Calculated properties

We ran DFT (r2SCAN) on BaSrMgTeO6 (P4/nmm) and found that its ρ is 6.06 g/cc, its ΔE vs. competing phases is 4 meV per atom and its energy of cohesion is 5.02 eV per atom. When Tb₁₁Rh₄Cd₉ (Cmmm, no. 65) is calculated with DFT (r2SCAN), the elastic shear modulus is 31.4 GPa and the Young's modulus E is 82 GPa. When Mn₃Pd₅Sn₂ (R-3m, no. 166) is calculated with DFT (r2SCAN), the net spin moment is 0.00 μB per atom. When SrTi2O5 (Cmm2) is measured, the volume is 24.65 Å³/atom (diffraction). When SrTi₂O₅ (Cmcm, no. 63) is calculated with r2SCAN+U, the cell volume per atom is 12.3 Å³ per atom.